compound; space group; case; theory; V/N [Å³/atom]; experiment
NbMo7; C2/m; -; RPBE; 16; -
ordered Si0.5Sn0.5; Imm2, No. 44; +2.4% isotropic strain within the (001) plane; MACE-MPA-0+D3(BJ) (machine-learned potential); 27; -
c-indium(III) oxide; -; -; PBE; 14; volume = 12.94 Å³/atom (diffraction)
titanium nitride; -; -; PBE; 10; volume = 9.51 Å³/atom (diffraction)
Ti2IrNiSi2; P21/m; -0.75% uniaxial strain along [001]; r2SCAN; 14; -
MgZnS2; P-4m2; -; PBE; 22; -
2H-silicon carbide; -; hexagonal wurtzite as starting point; PBE; 11; volume = 10.34 Å³/atom (diffraction)
Ge2SiC; R3m, No. 160; pressure: 4 GPa; PBE; 15; -